Crystal; Space group; System; Functional; Volume [Å³/atom]; observed
triclinic zinc tungsten oxide (ZnWO4); P1; -; r2SCAN; 11.6; ZnWO4 (P2/c): volume 11.07 Å³/atom (293 K, diffraction)
tetragonal CrCoPt6; P4mm; biaxially strained by -1% in the (001) plane; PET-OMat-S (machine-learned potential); 14.6; -